Calculated properties

Task: estimate the PBEsol result for YSr2S3 (P-3m1, #164).
Answer: volume 24.0 Å³/atom

Task: estimate the r2SCAN result for TiRh3 (Pm-3m).
Answer: volume 14.0 Å³/atom
In experiments on it, the volume is 13.96 Å³/atom (diffraction).

Q: What does PBEsol give for InCuSrS3 (P21/m, #11)?
A: The volume is 21.1 Å³/atom.

Q: What does r2SCAN give for Sr3Ta2O8 (R-3m)?
A: The volume is 15.8 Å³/atom.

Task: estimate the PBEsol result for BiSbV2O8 (I-4, #82).
Answer: volume 12.2 Å³/atom

Task: estimate the PBEsol result for FePd4 (I4/m).
Answer: volume 14.1 Å³/atom

Task: estimate the LAK result for Fe7InN2 (Fm-3m).
Answer: volume 12.3 Å³/atom

Q: What does LDA give for Zn2Ni2SrBaGe4 (C222, #21)?
A: The volume is 18.4 Å³/atom.

Task: estimate the PET-OMAD-S (machine-learned potential) result for SnTe3 (P4/nmm).
Answer: volume 30.9 Å³/atom

Task: estimate the PBEsol result for RhRu3Zr4 (Amm2, #38).
Answer: volume 17.3 Å³/atom

Q: What does PET-OMat-S (machine-learned potential) give for NaRhSe2 (R-3m)?
A: The volume is 20.9 Å³/atom.

Task: estimate the r2SCAN result for MnIn3Zn2S8 (R-3m, #166).
Answer: volume 20.8 Å³/atom